rhombohedral LaAuSTe [R$\bar{3}$m] by rVV10 → bulk modulus K 46 GPa
rhombohedral ordered Sn$_{0.5}$Ge$_{0.2}$Si$_{0.3}$ [R3m], at p = 1 GPa by GGA-PBEsol → DOS within ~0.2 eV of E$_F$ 0.194 states/eV per atom
Pb2HgZn3O6 [P3m1] by GGA-PBEsol → V/N 15 Å^3/atom
InGa2Al2P5 [I-4m2] by PET-OMAD-S (machine-learned potential) → isotropic shear modulus μ (Hill approximation) 39.33 GPa, Young's modulus (Voigt–Reuss–Hill average) 100.8 GPa, C$_{11}$ 138.0 GPa, C$_{12}$ 33.04 GPa, C$_{13}$ 59.00 GPa, C$_{33}$ 113.0 GPa
orthorhombic TiPdSi$_2$ [Pmn2$_1$] by r²SCAN → unit cell dimension a 3.876 Å, b lattice parameter 5.858 Å, cell parameter along the c axis 5.052 Å, volumetric mass density 6.093 g/cm³, average nearest-neighbour interatomic distance 2.527 Å
tetragonal ZrTiMnPd [P4mm] by r²SCAN → DOS within ~0.4 eV of E$_F$ 0.711 states/eV per atom, highest zone-center phonon frequency of the computed cell 302.2 cm^-1
cubic Ca$_2$PdAu [Fm$\bar{3}$m], (110) in-plane biaxial strain of +1% by WC → DOS within ~0.2 eV of E$_F$ 0.462 states/eV per atom, average v$_F$ 6.865 10⁵ m/s
cubic W$_3$Ru [Pm$\bar{3}$n] by GGA-PBEsol → VRH Poisson's ratio 0.313, polycrystalline longitudinal sound velocity 5.382 km/s, transverse wave speed c$_T$ in a polycrystalline solid 2.808 km/s, elastic Debye temperature θ$_D$ 376.9 K
LiFeF6 [R-3], +3.6% shear strain between [0001] and [11-20] by PET-OMat-S (machine-learned potential) (remark: without LO-TO splitting) → maximum zone-center phonon frequency (no LO-TO splitting) 615 cm^-1
cubic BeZn$_3$S$_4$ [P$\bar{4}$3m] by r²SCAN → ε$_s$ 8
TiPtO4 [I41md], on the lattice of SnPtO4 by HSE → average nearest-neighbour interatomic distance 1.991 Å, mean Ti-site bond distance (CN = 6) 2.001 Å
cubic YIr$_4$In [F$\bar{4}$3m] by vdW-DF-cx → DOS within ~0.2 eV of E$_F$ 1.057 states/eV per atom
2H-GaSb by PET-OMAD-S (machine-learned potential) (remark: without LO-TO splitting) → maximum zone-center phonon frequency (no LO-TO splitting) 214 cm^-1 [observed: GaSb (zinc blende, F-43m): highest zone-centre phonon = 225.6 cm⁻¹ (Raman scattering)]
rhombohedral K$_3$RbBeAs$_2$ [R3m], at the lattice parameters of K$_3$RbBeP$_2$ by GGA-PBEsol (remark: doubtful) → ε$_s$ 8
rhombohedral Mo$_3$Co$_3$Al$_2$ [R32], at p = 12 GPa by HSE → V/N 12 Å^3/atom
monoclinic La$_2$Ir$_2$Ni [C2/m] by r²SCAN → unit cell dimension a 9.651 Å, b lattice parameter 5.675 Å, cell parameter along the c axis 4.278 Å, volumetric mass density 11.40 g/cm³, average nearest-neighbour interatomic distance 2.714 Å, Ni–neighbour distance averaged over the 4 closest atoms 2.541 Å